{"formula": "B2 RuTi", "sg": "Pm-3m", "xc": "DFT (r2SCAN)", "volume [Å³ per atom]": 14.5, "experiment": "volume 14.42 Å³/atom (diffraction)"}
{"formula": "Cl6GdNa3", "sg": "R-3", "xc": "DFT-PBE", "volume [Å³ per atom]": 28.0}
{"formula": "O4WY", "sg": "P-1", "xc": "r²SCANh", "volume [Å³ per atom]": 13.0}
{"formula": "ClCrF", "sg": "Pmmn", "xc": "DFT-PBE", "volume [Å³ per atom]": 23.3}
{"formula": "Hf4TiN4Cl", "sg": "P-3m1", "case": "no spin", "xc": "DFT-PBE", "volume [Å³ per atom]": 13.7}
{"formula": "Mg3TeSe2", "sg": "R3m", "xc": "HSEsol", "volume [Å³ per atom]": 28.1}
{"formula": "Cu2F8GdK", "sg": "I422", "xc": "DFT (r2SCAN)", "volume [Å³ per atom]": 13.9}
{"formula": "F6RbSbTl2", "sg": "P1", "xc": "r²SCAN+rVV10", "volume [Å³ per atom]": 19.7}
{"formula": "AgI4Na2", "sg": "C2/m", "xc": "DFT (r2SCAN)", "volume [Å³ per atom]": 36.4}
{"formula": "Ge3N4", "sg": "P-3m1", "xc": "DFT (r2SCAN)", "volume [Å³ per atom]": 11.2}
{"formula": "AgAl5Se8", "sg": "Cm", "xc": "HSEsol", "volume [Å³ per atom]": 26.0}
{"formula": "CuS", "sg": "R-3m", "xc": "DFT (r2SCAN)", "volume [Å³ per atom]": 18.0, "experiment": "CuS (P63/mmc): volume 16.97 Å³/atom (diffraction)"}
{"formula": "AsRuV", "sg": "Pnma", "xc": "DFT (r2SCAN)", "volume [Å³ per atom]": 14.6}
{"formula": "AuCl2Li", "sg": "P63/mmc", "xc": "r²SCAN+rVV10", "volume [Å³ per atom]": 20.6}
{"formula": "HfMn2", "sg": "P63/mmc", "xc": "DFT (r2SCAN)", "volume [Å³ per atom]": 15.8, "experiment": "volume 14.79 Å³/atom (diffraction)"}
{"formula": "K2TiS3", "sg": "C2/c", "xc": "r²SCAN+rVV10", "volume [Å³ per atom]": 25.9}
{"formula": "LiMnO2", "sg": "Cm", "xc": "r²SCAN+U", "volume [Å³ per atom]": 10.0, "experiment": "LiMnO2 (Pmmn): volume 9.26 Å³/atom (diffraction)"}
{"formula": "CCuN", "sg": "R3m", "xc": "hybrid DFT (HSE06)", "volume [Å³ per atom]": 23.1}
{"formula": "Au3Th7", "sg": "P63mc", "xc": "DFT (r2SCAN)", "volume [Å³ per atom]": 29.6}
{"formula": "AgBr2", "sg": "C2/m", "xc": "HSEsol", "volume [Å³ per atom]": 33.4}
{"formula": "BaCaCdSb2", "sg": "Cmc21", "xc": "DFT-PBE", "volume [Å³ per atom]": 33.8}
{"formula": "CsF6Sb", "sg": "P3m1", "xc": "PBE0", "volume [Å³ per atom]": 23.6, "experiment": "CsF6Sb (R-3): volume 18.62 Å³/atom (diffraction)"}
{"formula": "CO2", "sg": "Cmce", "xc": "r²SCAN+rVV10", "volume [Å³ per atom]": 13.5, "experiment": "CO2 (Pa-3): volume 14.82 Å³/atom (150 K, diffraction)"}
{"formula": "AlSiO(OH)5", "sg": "P1", "xc": "r²SCAN+rVV10", "volume [Å³ per atom]": 6.6}
{"formula": "N5SiTh2Y", "sg": "P-4c2", "xc": "DFT (r2SCAN)", "volume [Å³ per atom]": 13.5}
{"formula": "Ca2O5Tl2", "sg": "Cmc21", "xc": "DFT (r2SCAN)", "volume [Å³ per atom]": 14.1}
{"formula": "Mn6BeB2", "sg": "I4/mcm", "xc": "DFT (r2SCAN)", "volume [Å³ per atom]": 9.7}
{"formula": "CaFeO2", "sg": "I41/amd", "xc": "hybrid DFT (HSE06)", "volume [Å³ per atom]": 12.0, "experiment": "CaFeO2 (P4/mmm): volume 12.69 Å³/atom (diffraction)"}
{"formula": "AgFePt2", "sg": "P4/mmm", "xc": "DFT (r2SCAN)", "volume [Å³ per atom]": 15.1}
{"formula": "Te", "sg": "I41/amd", "xc": "DFT-PBE", "volume [Å³ per atom]": 32.2, "experiment": "Te (P3121): volume 33.94 Å³/atom (diffraction)"}
{"formula": "RbFe(SeO3)(SeO4)", "sg": "R-3m", "xc": "r²SCAN+U", "volume [Å³ per atom]": 15.9, "experiment": "volume 15.41 Å³/atom (diffraction)"}
{"formula": "Al2S2Se", "sg": "C2/m", "xc": "hybrid DFT (HSE06)", "volume [Å³ per atom]": 19.8}